{"formula": "Mo", "sg": "#229", "xc": "r²SCAN", "volume [Å³ per atom]": 16, "expt.": "volume = 15.57 Å³/atom (diffraction)"}
{"formula": "A15 Ta3Au", "sg": "Pm-3n", "case": "+1.5% biaxial strain in the (001) plane", "xc": "PBEsol", "volume [Å³ per atom]": 18, "expt.": "unstrained Ta3Au (Pm-3n): volume = 17.78 Å³/atom (diffraction)"}
{"formula": "VW₂CN₂", "sg": "#8", "case": "+3% isotropic strain within the (010) plane", "xc": "PET-MAD-S 1.6 (machine-learned potential)", "volume [Å³ per atom]": 10}
{"formula": "Sc₃YIn₂Ga₃P₉", "sg": "#157", "xc": "MACE-MPA-0 (machine-learned potential)", "volume [Å³ per atom]": 19}
{"formula": "GeSiO₄", "sg": "#5", "case": "-2.4% isotropic strain within the (001) plane", "xc": "PBE", "volume [Å³ per atom]": 15}
{"formula": "CaH₂", "sg": "#225", "case": "under 16 GPa", "xc": "PBE", "volume [Å³ per atom]": 11, "expt.": "CaH2 (Pnma) at ambient pressure: volume = 12.23 Å³/atom (293 K, diffraction)"}
{"formula": "SiO2", "sg": "C2", "xc": "PBE+D3", "volume [Å³ per atom]": 14, "expt.": "SiO2 (P3221): volume = 12.56 Å³/atom (diffraction)"}
{"formula": "YAl3O6", "sg": "R3", "case": "+2.4% uniaxial strain along [0001]", "xc": "r²SCAN", "volume [Å³ per atom]": 10}
{"formula": "PbMg₃S₄", "sg": "#160", "case": "under 1 GPa", "xc": "r²SCAN", "volume [Å³ per atom]": 25}
{"formula": "ScTaInC", "sg": "#156", "case": "ordered, space group P3m1, 17% unlike pairs", "xc": "SevenNet-l3i5 (machine-learned potential)", "volume [Å³ per atom]": 17}
{"formula": "Mg₃CTe", "sg": "#221", "xc": "PBE", "volume [Å³ per atom]": 18}
{"formula": "CsTlCl₃", "sg": "#225", "case": "-3% isotropic strain within the (001) plane", "xc": "SevenNet-l3i5 (machine-learned potential)", "volume [Å³ per atom]": 35}
{"formula": "B₂SbAs", "sg": "#115", "xc": "PBE+D3(BJ)", "volume [Å³ per atom]": 16}
{"formula": "Fe₃TeO₆", "sg": "#146", "case": "ε_[0001] = -0.75%, uniaxial", "xc": "PBE", "volume [Å³ per atom]": 11}
{"formula": "Cd2AsCl", "sg": "P-6m2", "xc": "PBEsol", "volume [Å³ per atom]": 23}
{"formula": "HgZnS2", "sg": "R3m", "case": "-1.6% biaxial strain in the (11-20) plane", "xc": "Stillinger-Weber (force field)", "volume [Å³ per atom]": 22}